[r2SCAN] Sr2SiO4 (Pnma): V/N = 16.0 Å³/atom
[r2SCAN] FeSb2 (I4/mcm): E_form = 0.25 eV/atom; vs measured: FeSb2 (Pnnm): formation enthalpy = -15.1 kJ/mol (298 K)
[r2SCAN] Mg8Rh5 (Fd-3m), (310) face: surface energy per unit area = 1.33 J m-2
[r2SCAN+rVV10] MgScInS4 (P2/c), (001) surface: surface energy per unit area = 0.73 J m-2
[r2SCAN] Y6ThSe8 (Cmmm): G-modulus = 37 GPa, elastic modulus = 95 GPa
[rev-vdW-DF2] MgTe (Pnma): E_form = -0.82 eV/atom; vs measured: MgTe (P63mc): formation enthalpy = -208 kJ/mol (powder, tabulated experimental enthalpy)
[r2SCAN] Tl2HfO3 (Pnma), (101) surface: surface energy per unit area = 0.21 J m-2
[HSE06] TlHo2(AsO4)3 (C2/c) (remark: 4f levels left out): calculated Eg^SOC = 3.49 eV
[r2SCAN] Mg3Co2Ga7 (C2/c), (010) surface, no spin: surface energy per unit area = 0.93 J m-2
[r2SCAN+rVV10] Se2S7 (P31): calculated lowest direct bandgap = 2.18 eV
[r2SCAN] Mn3FeCo4Sb2 (R-3m), (11-26) surface: work function = 4.20 eV
[HSE06] Ca2MnO4 (Pbam) (remark: the magnetic order is undecided): magnetization M = 0.00 μB/atom
[r2SCAN] Ca2Cu2Ga (Immm), (013) surface: work function = 3.28 eV
[r2SCAN] CaMg2Te3 (P63/mmc): E_form = -1.29 eV/atom
[HSE06, as a correction to r2SCAN+rVV10] Rb2Ag2TeS (Pmma), (110) surface, atoms: as cut: E_vac − E_VBM (HSE06) = 4.18 eV, depth of the HSE06 conduction band minimum below the vacuum level = 2.52 eV
[r2SCAN] PbY8Sc7O16(O2)8 (Pm): V/N = 12.0 Å³/atom
[HSE06] GaTi2VO8 (P2/c): calculated lowest direct bandgap = 3.35 eV, calculated Eg^SOC = 3.24 eV
[r2SCAN+rVV10] La13Ga12 (Immm), (001) face: surface energy per unit area = 0.40 J m-2
[r2SCAN+U] LiCrSi2O6 (P21/c), neutral V_O, under oxygen-rich conditions: energy of formation = 5.83 eV
[r2SCAN] Zr4TlC3Sb (R3m): weighted surface energy of the Wulff shape = 0.67 J m-2, dominant facet family's share of the equilibrium crystal shape (ECS) area = 66 %, flatness of the Wulff construction = 4.14, elongation of the Wulff shape = 1, equilibrium crystal shape (ECS) sphericity Ψ = 0.63, nanoparticle formation energy (size 5 nm) = -0.658 eV/atom
[HSE06] rhombohedral Bi2Te3 (R-3m): calculated lowest direct bandgap = 0.86 eV; vs measured: smallest direct gap = 0.18 eV
[r2SCAN+rVV10] K3TlNbO3F3 (Amm2): calculated bandgap energy = 2.19 eV
[r2SCAN] kesterite Ag2ZnSnS4: E_form = -0.50 eV/atom
[r2SCAN+rVV10] Cu7Ga8Se16 (P-4): V/N = 21.9 Å³/atom
[r2SCAN] antiperovskite Sc3InN (Pm-3m), (210) face: work function = 3.33 eV
[r2SCAN] W14Os3Ir15 (P21/m): magnetization M = 0.00 μB/atom
[PBEsol] Rb4Mo14N21 (P-6): magnetization M = 0.00 μB/atom
[r2SCAN] Ni3IrAs4S4 (P1), (100) face, spin polarization neglected: surface energy per unit area = 0.48 J m-2
[PBEsol] Ba4Pt4CdZn2In (P222): V/N = 25.4 Å³/atom
[r2SCAN] K2LiAgP2O7 (C2221), (001) face (remark: the crystal distorts in a learned potential): semilocal ionization energy = 5.06 eV, CBM depth below vacuum (semi-local functional) = 1.28 eV
[HSE06+D3] CsAl2SbTe2 (P42/mmc): magnetization M = 0.00 μB/atom
[the study of a defect (r2SCAN, against HSE06's band edges)] ZnBe2Se3 (Cc), interstitial H: mid-gap defect formation energy in the most favourable chemical-potential limit = 2.37 eV